Computed values

Compound	Symmetry	System	observed	Functional	Remark	Result
Janus SnSSe	-	ultrathin sheet, number of layers: 2	-	LDA	doubtful	ionization energy 6.10 eV
NaCl	-	-	bulk modulus 24.1 GPa	PET-OMat-S (machine-learned potential)	-	compression modulus 24 GPa
TiPdZn2(110)	No. 123	t_film = 4.2 Å	-	PBE	-	WF 4.37 eV
TiVC2(10-10)	No. 166	t_film = 4.3 Å	-	PBE	-	specific surface energy 3.79 J m⁻²
CoPt3Si4	Pm	-	-	r²SCAN+rVV10	-	DOS within ~0.4 eV of E_F 0.246 states/eV per atom
Na2PbO2	No. 19	-	-	r2SCAN	doubtful: it includes the strain energy of another functional's geometry	ΔE_f -1.41 eV atom⁻¹
LaSi2TaO8	No. 119	-	-	PBEsol	-	compression modulus 195 GPa
Hf3Zr2N5	No. 12	Mo_Hf defect (site 2 of 2), 1 out of 9	-	r2SCAN	-	DOS within ~0.4 eV of E_F 0.265 states/eV per atom
CaSi	-	(001)-oriented film, ≈10 Å thick, Ca → Ba substitution at the outermost Ca sites	-	PBE	doubtful	DOS within ~0.2 eV of E_F 0.334 states/eV per atom
Zn2SO	P4/mmm	-	-	AM05	doubtful: the cell and its end members may not have kept one structure	energy relative to the composition-weighted average of ZnO and ZnS in their Fm-3m forms 255.2 meV/atom
TiCrAlC(10-10)	No. 164	t_film = 10.3 Å	-	PBE	doubtful	mean nearest-neighbour (NN) spacing 2.151 Å; slab thickness between the outermost nuclei 9.289 Å; smallest interatomic separation 1.900 Å
MgAl2O4	R3m	Ge substituting for Al (6-fold site), 25% Ge	-	PBEsol	-	calculated maximum gap around the Fermi energy 2.243 eV; calculated gap between the highest occupied and lowest unoccupied levels 0.000 eV
Pt3TeSSe4	-	ultrathin sheet	-	rev-vdW-DF2	doubtful	ionization energy 5.60 eV
TiW	P21/m	(001) surface, 20.5 Å film	-	PBEsol	-	WF 3.47 eV
Al3N2P(100)	No. 44	t_film = 8.4 Å	-	PBE	-	ionization energy 5.38 eV
rhombohedral BiAlO3(11-20)	No. 161	t_film = 10.8 Å	-	PBEsol	-	CBM depth below vacuum 3.42 eV
tetragonal YC2	I4/mmm	-	volume 13.95 Å³/atom (diffraction)	PET-OMat-S (machine-learned potential)	-	average volume per atom 14.0 A^3/atom
Li4Fe4S4TeSe3	No. 156	-	-	r2SCAN	-	DOS within ~0.4 eV of E_F 0.570 states/eV per atom
Ba3HfPb2O9	No. 123	-	-	PBE	-	DOS within ~0.4 eV of E_F 0.071 states/eV per atom
In4Te2SeS	No. 6	ultrathin sheet, number of layers: 2	-	LDA	-	ionization energy 5.53 eV
TiPdGe	No. 189	-	volume 15.52 Å³/atom (293 K, diffraction)	CHGNet 0.3.0 (machine-learned potential)	-	average volume per atom 15.9 A^3/atom
zinc blende ZnS(110)	No. 216	t_film = 3.8 Å	bulk ZnS (β, F-43m): band gap 3.6 eV (0 K)	HSE06	-	calculated lowest direct bandgap 3.988 eV
BiSbScFeO6	No. 146	-	-	WC	doubtful: it includes the strain energy of another functional's geometry	ΔE_f -1.82 eV atom⁻¹
SiC(11-20)	No. 166	t_film = 6.2 Å	-	PBE	-	mean nearest-neighbour (NN) spacing 1.680 Å; slab thickness between the outermost nuclei 4.715 Å; smallest interatomic separation 1.352 Å